Computed values

| compound | space group | system | method | remark | result | experiment |
|---|---|---|---|---|---|---|
| V4NiGa | Cmmm | - | PBEsol | - | formation enthalpy -0.1 eV atom⁻¹ | - |
| Ir3Au | Cmmm, no. 65 | - | TM | - | DOS within ~0.2 eV of EF 1.420 states/eV per atom; average Fermi velocity 3.482 10⁵ m/s | - |
| Co4Ni2AlIn5 | I4/mmm, no. 139 | - | PBEsol | without LO-TO splitting | ω_max(Γ) 285 cm-1 | - |
| CoNi3Cu2Sn2 | Fmmm, no. 69 | at 3 GPa | SevenNet-0 (machine-learned potential) | - | volume 13 Å3/atom | - |
| Cs6Te2SeS | P3, no. 143 | - | r2SCAN+SOC | - | formation enthalpy -1.2 eV atom⁻¹ | - |
| Pd4AlGa3 | Im-3m, no. 229 | - | r2SCAN | - | DOS within ~0.4 eV of EF 0.328 states/eV per atom; highest zone-center phonon frequency of the computed cell 239.8 cm-1 | - |
| In2GaAl3Sb6 | C222, no. 21 | - | PBEsol | doubtful | effective mass of electrons 0.04 m0 | - |
| SrAuO2 | C2/m, no. 12 | - | PBEsol | - | one-third of the trace of the high-frequency dielectric tensor 6.487; isotropically averaged refractive index n(λ → ∞) 2.547 | - |
| Hg2Zn3SSe4 | R3m, no. 160 | +3.6% isotropic strain within the (11-20) plane | PBEsol | - | lowest q = 0 optical phonon frequency ν_opt (minus sign if imaginary) 22.51 cm-1 | - |
| GaAl2As3 | I-4m2 | +1.2% biaxial strain in the (110) plane | GLLB-SC | - | computed band-gap energy 2.0 eV | - |
| Ag2RuBr6 | Fm-3m, no. 225 | - | r2SCAN | not the ground state | density ρ 5.418 g cm⁻³; mean nearest-neighbor separation 2.689 Å; unit-cell parameter a 9.920 Å; mean distance between the silver site and the 12 closest atoms 3.507 Å | - |
| MoSnPt2Se8 | P2/m, no. 10 | - | optB88-vdW | - | formation enthalpy -0.3 eV atom⁻¹ | - |
| La3FeBi | R3m, no. 160 | +1% isotropic strain within the (0001) plane | HSE06 | - | computed band-gap energy 0.0 eV | - |
| Re3SnS6Se2 | P3m1, no. 156 | - | rVV10 | - | computed band-gap energy 0.0 eV | - |
| chalcopyrite CuGaS2 | I-42d | -1% uniaxial strain along [110] | PET-OMat-S (machine-learned potential) | without LO-TO splitting | ω_max(Γ) 345 cm-1 | unstrained CuGaS2 (chalcopyrite, I-42d): highest zone-centre phonon = 372 cm⁻¹ (Raman spectroscopy) |
| HfNbP | P-62m, no. 189 | - | PBEsol | - | lowest q = 0 optical phonon frequency ν_opt (minus sign if imaginary) 67.36 cm-1 | - |
| wurtzite BP | P63mc, no. 186 | -3% isotropic strain within the (0001) plane | LDA | - | computed Eg (direct) 2.579 eV | BP (F-43m): smallest direct gap = 4.25 eV (film, photo- and electroreflectance) |
| Ta3Nb5Pt2 | Amm2, no. 38 | shear strain of +1.2% between the [010] and [100] directions | LDA | - | DOS within ~0.2 eV of EF 1.087 states/eV per atom | - |
| Zr2HfNbSe8 | C2/m, no. 12 | +1% isotropic strain within the (100) plane | rVV10 | - | lowest q = 0 optical phonon frequency ν_opt (minus sign if imaginary) 54.93 cm-1 | - |
| NiGe2 | Fm-3m, no. 225 | - | r2SCAN | - | formation enthalpy -0.1 eV atom⁻¹ | - |
| CaO2 | Immm, no. 71 | - | DD-RSH-CAM | - | computed band-gap energy 6.6 eV | - |
| Ir2Ni4In2BC | I4/mmm, no. 139 | - | PBEsol+DMFT | - | computed band-gap energy 0.0 eV | - |
| BiSbSe3 | P2/m | - | LDA | doubtful: the gap is so narrow that the bands may be crossed or inverted | computed band-gap energy 0.0 eV | - |
| MgIn2Se4 | I-42m, no. 121 | (110) biaxial strain, ε∥ = +1.6%, ε⊥ = 0 | r2SCAN | without LO-TO splitting | ω_max(Γ) 272 cm-1 | - |
| KCa2InBr6 | R3, no. 146 | constrained to the KSr2InBr6 lattice | r2SCAN | - | lowest q = 0 optical phonon frequency ν_opt (minus sign if imaginary) 28.06 cm-1; one-third of the trace of the high-frequency dielectric tensor 2.950; isotropically averaged refractive index n(λ → ∞) 1.717; signed birefringence (nε − nω) -0.014 | - |
| BaMg2Ag3 | P6/mmm, no. 191 | - | r2SCAN+SOC | - | volume 24 Å3/atom | - |
| AuReO4 | I-4 | - | PBEsol | - | density ρ 6.266 g cm⁻³; mean nearest-neighbor separation 1.838 Å; unit-cell parameter a 4.692 Å; cell parameter along the c axis 10.77 Å; mean distance between the gold site and the 4 closest atoms 2.230 Å | - |
| C15 TaV2 | - | - | PBEsol | - | volume 15 Å3/atom | volume = 15.29 Å³/atom (diffraction) |
| TaNbCN | Imm2, no. 44 | constrained to the TaMoCN lattice | HSE06 | - | computed band-gap energy 0.0 eV | - |
| MgPb2ZnTe4 | R3m, no. 160 | constrained to the MgHg2ZnTe4 lattice | MACE-MPA-0 (machine-learned potential) | - | lowest q = 0 optical phonon frequency ν_opt (minus sign if imaginary) -30.65 cm-1 | - |
| V6MoW3 | Amm2 | - | PET-MAD-S 1.6 (machine-learned potential) | - | lowest q = 0 optical phonon frequency ν_opt (minus sign if imaginary) 92.13 cm-1 | - |
| TaFeCoPb | F-43m, no. 216 | - | PET-OMat-S (machine-learned potential) | - | lowest q = 0 optical phonon frequency ν_opt (minus sign if imaginary) 114.4 cm-1 | - |